As measured, CuGaSe2 (I-42d) has a band gap of 1.7 eV (experimental value quoted from Samanta). As measured, CuGaSe2 (chalcopyrite, I-42d) has a band gap of 1.63 eV (298 K, one of two listed values) and a density of 5.56 g/cm³. With HSE06, we obtain for CuGaSe2 (P-4m2) a calculated E_g^dir of 0.95 eV, a calculated band gap with SOC of 0.87 eV, a D_calc of 5.47 g cm⁻³ and an energy above the convex hull of competing phases of 13 meV atom⁻¹.

Calculations on a H interstitial (Hᵢ) in Sb₂SiTe₄ (R3̄m, No. 166) with r²SCAN+rVV10, against HSE06's band edges yield a defect formation energy of interstitial hydrogen in the +1 charge state for E_F at the top of the valence band of 1.03 eV.

With HSE06+D3, we obtain for tetradymite Bi₁₄Te₁₃S₈ (R3̄, No. 148) a cell volume per atom of 29.6 Å^3/atom.

Calculations on InAg₃I₆(201̄) surface (C2, No. 5) with r²SCAN+rVV10 yield a surface energy per unit area of 0.23 J/m^2.

Calculations on Ga₃Ho₄Ge(001) surface (Pmm2, No. 25) with r2SCAN yield a r2SCAN E_ads(N₂, molecular) of -0.75 eV.

With HSE06+D3, we obtain for SnIn₈Mg₇Se₁₆S₄ (P3m1, No. 156) a calculated band gap E_g of 0.31 eV.

Calculations on GdCoGe2 (Cmcm) with r2SCAN yield a maximum on-site magnetic moment of 7.07 μ_B, a μ_0M of 0.00 T, a magnitude of the spin polarisation of the Fermi-level density of states of 0.00 % and an energy advantage of parallel spin alignment over the best alternative arrangement of -9 meV per magnetic atom.

Calculations on IrFeZr(101) surface (Imma, No. 74) with r2SCAN yield a surface energy per unit area of 2.48 J/m^2.

Calculations on InNaK₂Sb₂(130) surface (Cmce, No. 64) with r2SCAN yield a surface energy per unit area of 0.28 J/m^2.

With r²SCAN+rVV10, we obtain for BeZn₂O₃(100) surface (Imm2, No. 44) a semilocal EA of 3.88 eV and a depth of the valence band maximum below the vacuum level in semilocal DFT of 6.16 eV.

With r2SCAN, we obtain for Al₂RhLi(110) surface (Fm3̄m, No. 225) a surface energy per unit area of 1.43 J/m^2.

With r²SCAN+rVV10, we obtain for PbK₂Te₂ (Cmc2₁, No. 36) a formation energy from the elements of -0.92 eV atom⁻¹.

With r²SCAN+U+rVV10, we obtain for perovskite CrInO₃ a bulk modulus B of 218 GPa.

Calculations on AgSbSe₃ (Pnma, No. 62) with r²SCANh yield a D_calc of 5.78 g cm⁻³ and an energy above the convex hull of competing phases of 80 meV atom⁻¹.

With r2SCAN, we obtain for Tl₂Te₃O₇ (P1̄, No. 2) a bulk modulus B of 24 GPa.

Experimentally, Ga2S3 (Cc) has a formation enthalpy of -122.8 kcal/mol, or -1.065 eV/atom (298 K). With r²SCAN+rVV10, we obtain for alpha′-Ga₂S₃ (Cc, No. 9) a formation energy from the elements of -0.82 eV atom⁻¹.

Calculations on Ga₈Cd₁₆Ag₇KS₃₂ (Cm, No. 8) (no spin) with r²SCANh yield a calculated band gap E_g of 2.28 eV.

Calculations on ZrF₄ (P2₁/c, No. 14) with r2SCAN yield a net magnetization of 0.00 μB/atom.

Calculations on Co₂₁Ta₂B₆ (Fm3̄m, No. 225) with r2SCAN yield a formation energy from the elements of -0.20 eV atom⁻¹.

With r2SCAN, we obtain for FeZr₂Si₂ (C2/m, No. 12) a maximum on-site magnetic moment of 1.89 μ_B, a μ_0M of 0.00 T, a magnitude of the spin polarisation of the Fermi-level density of states of 0.00 % and an energy advantage of parallel spin alignment over the best alternative arrangement of -72 meV per magnetic atom.

Calculations on Sc₅PS₄ (Immm, No. 71) with phonons alone in r²SCAN, at 300 K yield an electronic mean free path ℓ at T = 300 K calculated with r²SCAN of 4.2 nm.

With r2SCAN, we obtain for the (100) surface of CuP2 (P21/c) an ionization potential of 4.23 eV.

With r2SCAN, we obtain for Ru₅MgSr₁₈Na₆O₃₆ (P3̄, No. 147) a formation energy from the elements of -2.41 eV atom⁻¹.

Calculations on BiNi₂Ho₂(010) surface (Cmmm, No. 65) with the study of adsorption in HSE06+D4 (starting from r²SCAN's structures) yield a ΔE_ads(OH) at the HSE06-D4 level of -1.89 eV, a Cl adsorption energy (HSE06+D4) of -2.45 eV and a HSE06-D4 adsorption energy of Cl relative to that of OH of -0.57 eV.